Computed values

Calculations on Zr₆MoWN₁₂ (space group Cm, no. 8) with r²SCAN yield a lattice parameter along the a axis of 10.93 Å, a b-axis lattice constant of 8.589 Å, a c of 5.320 Å, a ρ of 6.620 g cm⁻³, a mean nearest-neighbor separation of 1.984 Å and a β (conventional cell) of 90.11 °.

With HSE06+D3(BJ), we obtain for MgSbSe3 (space group R-3) a calculated E_g (direct) of 2.043 eV.

Calculations on PbSi₄C₄Sn (space group Cm, no. 8) with vdW-DF3-opt1 yield a D(E) averaged from about 0.2 eV below to about 0.2 eV above E_F of 0.144 states/eV per atom.

With DD-RSH-CAM, we obtain for C10H10F6ClN2P (space group C2/m) (remark: doubtful: the cell may not be fully relaxed) a calculated band gap of 7.7 eV.

Calculations on cubic perovskite strontium stannate with PET-MAD-S 1.6 (machine-learned potential) yield a volume of 13 Å³ per atom. Experiment gives SrSnO3 (Pnma) a volume of 13.07 Å³/atom (diffraction).

Calculations on KTcCl6 (space group R-3m) with PET-MAD-S 1.6 (machine-learned potential) yield a volume of 26 Å³ per atom.

With r²SCAN, we obtain for NiCu4Ag4 (space group I4/mmm) a D(E) averaged from about 0.2 eV below to about 0.2 eV above E_F of 0.321 states/eV per atom.

With G0W0+BSE, we obtain for Y₂ScGaO₆ (space group R3̄, no. 148) an electron–hole binding energy of the lowest direct excitonic state of 0.805 eV, an energy of the lowest optically active exciton of 6.151 eV, an optical absorption threshold at 10 per micron of 6.112 eV, a reflectance at 589 nm of 11.71 % and an optical constant n at 589 nm of 2.041.

Calculations on Nb2O5 (space group Pmma) (+2% biaxial strain in the (001) plane) with r2SCAN+rVV10 yield a calculated E_g (direct) of 2.286 eV. As measured, unstrained Nb2O5 (orthorhombic T-phase, Pbam) has a band gap of 3.42 eV (powder, UV-vis spectroscopy).

Calculations on MgHg₄SSe₄ (space group R3m, no. 160) with r²SCAN yield a ρ of 6.906 g cm⁻³, a mean nearest-neighbor separation of 2.615 Å, a lattice parameter along the a axis of 4.313 Å, a c of 52.60 Å and a Hg-site bond length averaged over the 4 nearest neighbours of 2.651 Å.

With HSE, we obtain for Na₂MnSiSe₄ (space group P4̄, no. 81) (+1% biaxial strain in the (100) plane) a calculated band gap of 2.9 eV.

With r²SCAN, we obtain for V₂Mn₄GeSi (space group P4/mmm, no. 123) (remark: without LO-TO splitting) a highest Γ-point phonon frequency of 379 1/cm.